Calculated properties

Task: estimate the r²SCAN+SOC result for tetragonal Ti3Al5 in P4/mmm, No. 123 (lattice fixed to that of Ti3Pd5).
Answer: calculated band gap Eg 0.00 eV

Task: estimate the HISS+SOC result for monoclinic Ta2NbCN2 in Pm, No. 6 (applied [100]–[010] shear of +4.5%).
Answer: calculated band gap Eg 0.00 eV

Q: What does PET-MAD-S 1.6+D3(BJ) (machine-learned potential) give for rhombohedral ScZn3AlO6 in R3m, No. 160?
A: The frequency of the lowest Γ-point optical mode (negative values denote imaginary frequencies) is 60.73 cm^-1, the direction-averaged lattice contribution to the thermal conductivity at 300 K is 21.87 W/(m·K), the lattice thermal conductivity perpendicular to the c axis at 300 K is 27.35 W/(m·K), the lattice contribution to the c-axis thermal conductivity at 300 K is 10.91 W/(m·K) and the isotropic average of the lattice thermal conductivity tensor at 300 K in the absence of isotopic disorder is 23.10 W/(m·K).

Q: What does OFR2 give for monoclinic Cs5H3F2 in C2/m, No. 12 (biaxially strained by +1.2% in the (001) plane)?
A: The calculated band gap Eg is 2.98 eV.

Q: What does optB88-vdW give for KPd2H in Fd-3m?
A: The E_form is -0.29 eV atom⁻¹.

Q: What does rMS-RPBEl give for rhombohedral W2GaC in R3m, No. 160 (biaxially strained by -1.2% in the (0001) plane)?
A: The calculated band gap Eg is 0.00 eV.

Q: What does SCAN give for HfRuRhGa in F-43m (+3% biaxial strain in the (001) plane)?
A: The density of states N(E) averaged over approximately EF ± 0.2 eV is 0.106 states/eV per atom, the strain energy per atom is 33.79 meV atom⁻¹ and the avg. in-plane stress (+ = tension) is 11.54 GPa.

Task: estimate the DFT (r2SCAN) result for tetragonal SrCuCl4 in I4/mcm, No. 140 (remark: not the ground state).
Answer: mass density 3.246 g/cm3, mean nearest-neighbour (NN) spacing 2.404 Å, a-axis length 6.888 Å, lattice constant c 12.64 Å and average Cl-site bond length (first coordination sphere) 2.284 Å

Q: What does DFT-PBEsol give for rhombohedral Ca2ScIO6 in R3, No. 146?
A: The Hill-averaged shear modulus GH is 54.91 GPa, the Hill-averaged Young's modulus is 144.5 GPa, the C11 is 242.8 GPa, the C12 is 119.0 GPa and the C13 is 98.28 GPa.

Task: estimate the PET-MAD-S 1.6 (machine-learned potential) result for trigonal Mg2Au3Sb in P-3m1, No. 164.
Answer: C44 14.67 GPa, Voigt-Reuss-Hill Poisson ratio ν_VRH 0.426, speed of sound (longitudinal, polycrystalline) 2.866 km s⁻¹, transverse elastic wave velocity in the polycrystal 1.030 km s⁻¹ and elastic-constant Debye temperature TD 129.6 K

Q: What does DFT (r2SCAN) give for trigonal YSc4InN6 in P-3m1, No. 164?
A: The elastic-constant Debye temperature TD is 726.3 K.

Q: What does DFT-PBEsol give for orthorhombic SrN6 in Fddd, No. 70?
A: The frequency of the lowest Γ-point optical mode (negative values denote imaginary frequencies) is 57.59 cm^-1, the mean clamped-ion dielectric constant is 3.035 and the long-wavelength refractive index n∞ averaged over polarisation directions is 1.742.

In experiments on CuAlS2 (I-42d), the band gap is 3.49 eV (300 K, optical).
Q: What does hybrid DFT (HSE06) give for CuAu-ordered CuAlS2?
A: The calculated band gap Eg is 2.79 eV.

Q: What does hybrid DFT (HSE06) give for LaAg2Al2 in I4/mmm?
A: The calculated band gap Eg is 0.00 eV.

Task: estimate the r²SCAN+D3(BJ) result for monoclinic HfZrTiSeS5 in Cm, No. 8.
Answer: direction-averaged hole mass mh (harmonic mean) 0.314 m0 and highest zone-center phonon frequency of the computed cell 350.0 cm^-1

Q: What does DFT-PBEsol give for orthorhombic ordered LaZnAs0.75P0.25 in Imm2, No. 44?
A: The density of states N(E) averaged over approximately EF ± 0.4 eV is 0.377 states/eV per atom, the Hill-averaged shear modulus GH is 49.57 GPa, the Hill-averaged Young's modulus is 123.8 GPa, the highest zone-center phonon frequency of the computed cell is 308.6 cm^-1, the excess enthalpy over a mechanical mixture of P63/mmc LaZnAs and P63/mmc LaZnP is 3.598 meV atom⁻¹ and the Voigt-Reuss-Hill Poisson ratio ν_VRH is 0.248.